Task: estimate the r2SCAN+rVV10 result for tetragonal RbSrBrCl2 (P4/mbm, no. 127).
Answer: net moment 0.00 μB per atom

Task: estimate the DFT-r2SCAN result for trigonal Mg3Ta6O11 (P-3m1, no. 164).
Answer: shear modulus 101 GPa and Young's modulus 260 GPa

Q: What does DFT-r2SCAN give for YAu2Zn (Fm-3m)?
A: The net moment is 0.00 μB per atom.

Q: What does r2SCAN+rVV10 give for LaAsSe (P21/m)?
A: The density is 6.30 g/cm³ and the cohesive energy is 5.14 eV/atom.

Q: What does r2SCAN+U give for monoclinic Fe2GaF3 (C2, no. 5)?
A: The density is 3.93 g/cm³.

Q: What does r2SCAN+rVV10 give for tetragonal NiMnN (P4/mmm, no. 123)?
A: The largest atomic moment is 3.00 μB, the magnetisation is 0.00 T, the size of the spin polarisation at Fermi level is 0.0 % and the lead of parallel spins over the best other order is -131 meV per magnetic atom.

Q: What does DFT-PBE give for orthorhombic calcium sulfate (Cmcm, no. 63)?
A: The energy of formation is -2.16 eV per atom.
In the lab, it shows a formation enthalpy of -1434.1 kJ/mol, or -2.4772 eV/atom (orthorhombic, 298 K).

Task: estimate the r2SCAN+U result for tetragonal SrLa2Fe2O7 (P42/mnm, no. 136).
Answer: energy of formation -2.89 eV per atom

Task: estimate the r2SCAN, at 300 K with vibrations result for YSeF (P42/mmc).
Answer: volume at 300 K with vibrations by r2SCAN 23.84 Å³ per atom
In the lab, YSeF (Pnma) shows a volume of 21.28 Å³/atom (diffraction).

Q: What does r2SCAN+rVV10 give for monoclinic MnOF2·2H2O (C2/m, no. 12)?
A: The volume is 8.1 Å³ per atom.

Task: estimate the r2SCAN+rVV10 result for CaIn2S4 (P-3m1).
Answer: energy of formation -1.21 eV per atom

Task: estimate the DFT-r2SCAN result for Cu3Al2 (P-3m1).
Answer: shear modulus 55 GPa and Young's modulus 144 GPa
In experiments on Cu3Al2 (δ), the Young's modulus is 174.4 GPa (indentation modulus, assumed Poisson ratio 0.30, diffusion couple layer, Berkovich nanoindentation).

Task: estimate the DFT-r2SCAN result for tetragonal Ni2ZnAl (P4/mmm, no. 123).
Answer: shear modulus 59 GPa and Young's modulus 160 GPa

Q: What does DFT-r2SCAN give for WCo2B3 (P21/m)?
A: The density is 10.63 g/cm³, the energy above competing phases is 132 meV/atom, the cohesive energy is 6.21 eV/atom and the states at Fermi level is 0.35 per eV per atom.

Task: estimate the DFT-r2SCAN result for Na2MnBr2Cl2 (Cmmm).
Answer: largest atomic moment 4.46 μB, magnetisation 0.00 T and lead of parallel spins over the best other order -1 meV per magnetic atom

Q: What does r2SCAN+rVV10 give for (ClO2)ClO4 (P1)?
A: The density is 2.37 g/cm³, the energy above competing phases is 223 meV/atom and the cohesive energy is 2.35 eV/atom.